Calculated properties

With rev-vdW-DF2, we obtain for PHF2 (space group P212121) a cell volume per atom of 13.4 Å3/atom.

With DFT-PBEsol, we obtain for Sn₆Cu₅Au (space group C2/m) (+1% axial strain in the [100] direction) a cell volume per atom of 19.1 Å3/atom.

Calculations on Mo₂W₃HfN₆ (space group P-3m1) (under an applied pressure of 4 GPa) with DFT-PBEsol yield a cell volume per atom of 10.0 Å3/atom.

Calculations on Li₃PS₂Se₂ (space group Fmm2) with DFT-PBE (remark: doubtful: the cell's symmetry or starting geometry may have kept it from a lower structure) yield a cell volume per atom of 21.8 Å3/atom.

When unstrained Si3N4 (P63/m) is measured, the volume is 10.40 Å³/atom (295 K, diffraction). Calculations on willemite-II silicon nitride (+1% axial strain in the [001] direction) with DFT-PBE yield a cell volume per atom of 9.8 Å3/atom.

As measured, unstrained NbCrF6 (I4/mmm) has a volume of 16.22 Å³/atom (293 K, diffraction). Calculations on NbCrF₆ (space group I4/mmm) (under biaxial strain of +4.5% in the (001) plane) with DFT-PBE yield a cell volume per atom of 18.8 Å3/atom.

Calculations on half-Heusler FeTaSb with WC yield a cell volume per atom of 17.0 Å3/atom.

With rev-vdW-DF2, we obtain for Ge2Y2O5 (space group P-3m1) a cell volume per atom of 14.7 Å3/atom.

Calculations on Y₂GeSnO₇ (space group Cm) (under biaxial strain of -1.5% in the (010) plane) with DFT-PBE yield a cell volume per atom of 15.1 Å3/atom.

With DFT (LDA), we obtain for InBNP (space group P-6m2) (under an applied pressure of 1 GPa) a cell volume per atom of 15.9 Å3/atom.

With SevenNet-l3i5 (machine-learned potential), we obtain for Al₂InSc₃N₆ (space group Cm) (under biaxial strain of -1.5% in the (001) plane) a cell volume per atom of 10.6 Å3/atom.

In experiments on Pt (Fm-3m), the volume is 15.08 Å³/atom (diffraction). With MACE-MPA-0 (machine-learned potential), we obtain for hcp platinum a cell volume per atom of 15.9 Å3/atom.

With PET-OMAD-S+D3(BJ) (machine-learned potential), we obtain for PbYPI₂ (space group P-6m2) (under an applied pressure of 4 GPa) a cell volume per atom of 33.3 Å3/atom.

Calculations on ZnCdLi₂P₂ (space group R3m) (under biaxial strain of +2% in the (0001) plane) with PET-OMAD-S (machine-learned potential) yield a cell volume per atom of 17.3 Å3/atom.

As measured, Ta (P-421m) has a volume of 18.34 Å³/atom (diffraction). With spline MEAM (force field), we obtain for face-centered cubic tantalum a cell volume per atom of 19.4 Å3/atom.

Calculations on Nb₄HfN₅ (space group I4/mmm) (under an applied pressure of 12 GPa) with DFT-PBE yield a cell volume per atom of 10.6 Å3/atom.

Calculations on Cu₂AgNi (space group P2₁/m) with PET-MAD-S 1.6 (machine-learned potential) yield a cell volume per atom of 12.8 Å3/atom.

Experiment gives unstrained Co (P63/mmc) a volume of 11.07 Å³/atom (diffraction). Calculations on hcp Co (space group P63/mmc) (-2% biaxial strain in the (0001) plane) with DFT-PBEsol yield a cell volume per atom of 10.0 Å3/atom.

In experiments on unstrained CuAu (P4/mmm), the volume is 14.39 Å³/atom (diffraction). Calculations on L10 CuAu (space group P4/mmm) (under biaxial strain of -1% in the (001) plane) with EAM (force field) yield a cell volume per atom of 14.0 Å3/atom.

With MACE-MPA-0 (machine-learned potential), we obtain for InCaRbP₂ (space group P-4m2) (under biaxial strain of -2.4% in the (001) plane) a cell volume per atom of 33.3 Å3/atom.

With LDA+U, we obtain for TiSiS₄ (space group P2) a cell volume per atom of 29.2 Å3/atom.

Calculations on ordered Ba₀.₂₅Sr₀.₇₅F₂ (space group R-3m) (under biaxial strain of +0.5% in the (0001) plane) with DFT-PBEsol yield a cell volume per atom of 17.0 Å3/atom.

In the lab, LuTaO4 (P2/c) shows a volume of 11.92 Å³/atom (diffraction). With DFT-PBEsol, we obtain for LuTaO₄ (lutetium tantalate) (space group P-4m2) a cell volume per atom of 11.1 Å3/atom.

With GFN1-xTB (tight binding), we obtain for Ni₃PdSi₄ (space group Pm) (remark: doubtful: it relaxed to a cell whose proportions differ from the given one's by over 8%) a cell volume per atom of 14.4 Å3/atom.